Li2Ba7Pb2P12O40 (P-1): calculated and measured properties

Volume: calculated: PBEsol 14.31 Å³/atom; HSE06 14.79 Å³/atom; vdW-DF-cx 13.93 Å³/atom; r²SCAN 14.46 Å³/atom; r²SCAN+rVV10 14.11 Å³/atom; MACE-MPA-0 (machine-learned potential) 15.21 Å³/atom | experiment: 14.33 Å³/atom (296 K, diffraction)